1. LiNbO3-type MgTiO3 in R3c, No. 161, biaxial ε_∥ = +1%, (10-10) plane: rigid-ion Morse (force field) total energy per atom referenced to zero strain 2.323 meV/atom, average in-plane stress (tensile positive) 3.566 GPa
2. FeS in P4/nmm, No. 129, uniaxial [100] strain of +2%, laterally clamped: HSE06+D3(BJ) computed electronic band gap 0.00 eV [observed: unstrained FeS (hexagonal troilite, P-62c): band gap 0.04 eV]
3. K4H4Te3S in P1, No. 1: PBEsol atomic volume 26.2 Å³ per atom
4. TaPt2 in Cmcm, +0.75% uniaxial strain along [100]: PBEsol (remark: without LO-TO splitting) highest-frequency Γ mode without LO–TO splitting 176 cm⁻¹
5. SiGe in C2/c, No. 15: HSEsol atomic volume 21.0 Å³ per atom
6. Ru2Ge3 in P-4c2, at 6 GPa: r2SCAN (remark: without LO-TO splitting) highest-frequency Γ mode without LO–TO splitting 344 cm⁻¹
7. CdHgZn2S4 in Cm, No. 8, -1.5% uniaxial deformation along [010]: MACE-MPA-0+D3(BJ) (machine-learned potential) total energy per atom referenced to zero strain 0.959 meV/atom, applied uniaxial stress (σ > 0 for tension) -0.923 GPa
8. W3Mo in Pm-3n, No. 223: LDA atomic volume 15.6 Å³ per atom
9. Pt2NiSi6 in P-3m1, No. 164: PBEsol bulk resistivity at room temperature 20.7 micro-ohm cm
10. La4Cu2O in I4/mmm, No. 139: PBEsol atomic volume 24.5 Å³ per atom
11. In2Ga3AlP6 in Pmm2, No. 25, constrained to the In2Ga3AlAs6 lattice: r2SCAN average nearest-neighbor distance ⟨d_NN⟩ 2.484 Å, mean bond length between the P site and its 4 nearest neighbours 2.520 Å
12. Ir4Ga3Al in P4/mmm: PET-OMat-S (machine-learned potential) atomic volume 14.2 Å³ per atom